Simulation summary

post-perovskite magnesium metagermanate [Cmcm] by evGW0@r2SCAN => theoretical largest spacing between adjacent energy levels near the Fermi level 5.665 eV, theoretical ε(lowest unoccupied) − ε(highest occupied) 5.665 eV; vs experimental value: MgGeO3 (Pbca): optical gap 5.68 eV (polycrystal, 295 K, diffuse reflectance)
YInI6 (yttrium indium iodide), neutral vacant Y site in a sheet, supercell of 32 atoms by GGA-PBEsol (remark: doubtful) => theoretical largest spacing between adjacent energy levels near the Fermi level 0.957 eV
NbW2ReSe8 (niobium tungsten rhenium selenide) [Imm2] by HSE06+D3(BJ) => theoretical largest spacing between adjacent energy levels near the Fermi level 1.159 eV, theoretical ε(lowest unoccupied) − ε(highest occupied) 1.159 eV
Ag2ZnI4 [Pmn21] by evGW0@PBEsol => theoretical largest spacing between adjacent energy levels near the Fermi level 3.503 eV, theoretical ε(lowest unoccupied) − ε(highest occupied) 3.503 eV
MgAl2O4 [Cmcm], As substituting for Mg, 1 in 6 by mBEEF => theoretical largest spacing between adjacent energy levels near the Fermi level 2.799 eV, theoretical ε(lowest unoccupied) − ε(highest occupied) 1.282 eV
β-BaCu2S2 by HSE (remark: doubtful) => theoretical largest spacing between adjacent energy levels near the Fermi level 1.469 eV; vs experimental value: BaCu2S2 (phase not stated): band gap 2.3 eV
Ba2VN3 (barium vanadium nitride) [Cmcm], substitutional P impurity at the N site (6-fold site), 1 in every 18 substituted by GGA-PBEsol => theoretical largest spacing between adjacent energy levels near the Fermi level 1.093 eV, theoretical ε(lowest unoccupied) − ε(highest occupied) 1.093 eV
GaAlAsSb [P1], neutral antisite As on the Al sublattice (site 1 of 3), supercell of 36 atoms by evGW@r2SCAN (remark: doubtful: the step to a band edge, which was taken from another method's bands, may not hold here) => theoretical largest spacing between adjacent energy levels near the Fermi level 0.562 eV, theoretical ε(lowest unoccupied) − ε(highest occupied) 0.562 eV
HfSn3O8 (hafnium tin oxide) [Immm], neutral vacant Sn site (site 1 of 2), supercell of 24 atoms by DD-r2SCANH (remark: doubtful) => theoretical largest spacing between adjacent energy levels near the Fermi level 1.177 eV
cubic yttrium oxide [Ia-3], substitutional Gd impurity at the Y site (site 2 of 2), 1 in every 16 substituted by GGA-PBEsol => theoretical largest spacing between adjacent energy levels near the Fermi level 3.714 eV, theoretical ε(lowest unoccupied) − ε(highest occupied) 3.714 eV; vs experimental value: undoped Y2O3 (cubic, Ia-3): band gap 5.6 eV
In2Ga5Sb7 [I-4m2] by HISS => theoretical largest spacing between adjacent energy levels near the Fermi level 0.777 eV, theoretical ε(lowest unoccupied) − ε(highest occupied) 0.777 eV
BaSrSn2Se4 (barium strontium tin selenide) [P2/m], substitutional Bi impurity at the Se site (next to 1 Ba, 3 Sn and 2 Sr), 1 in every 16 substituted by HSE => theoretical largest spacing between adjacent energy levels near the Fermi level 0.914 eV, theoretical ε(lowest unoccupied) − ε(highest occupied) 0.000 eV
wurtz-stannite Ag2CdSiS4 by M08-HX => theoretical largest spacing between adjacent energy levels near the Fermi level 4.560 eV, theoretical ε(lowest unoccupied) − ε(highest occupied) 4.560 eV; vs experimental value: band gap 2.56 eV (powder, diffuse reflectance)
Cd2ZnSSe2 [Pm], neutral vacant Cd site (site 2 of 4), supercell of 48 atoms by HSE (remark: doubtful: the k-mesh, or the interpolation on it, may be too coarse) => theoretical largest spacing between adjacent energy levels near the Fermi level 1.331 eV, net spin magnetisation per cell 2 μ_B, max. atomic spin moment m_s 0.299 μ_B
Cu2CdSnS3Se [Cm], neutral vacant Se site, supercell of 32 atoms by HISS => theoretical largest spacing between adjacent energy levels near the Fermi level 1.646 eV, theoretical ε(lowest unoccupied) − ε(highest occupied) 1.646 eV
MgZnSe2 [Pmc21], As substituting for Se (site 2 of 2), 1 in 16 by DD-RSH-CAM (remark: doubtful) => theoretical largest spacing between adjacent energy levels near the Fermi level 1.734 eV